- NbO4Sb [Cmc21]: HSE06 average volume per atom 14.0 A^3/atom [measured: NbO4Sb (Pna21): volume 13.47 Å³/atom (diffraction)]
- ordered Ga0.25Al0.75N [P3m1], -1.2% uniaxial strain parallel to [0001]: r2SCAN average volume per atom 10.6 A^3/atom
- Ca2GaInN2 [P4mm], at p = 3 GPa: HSE06 average volume per atom 16.5 A^3/atom
- BiZnZr [I4/mmm]: r2SCAN+D3(BJ)+SOC average volume per atom 22.3 A^3/atom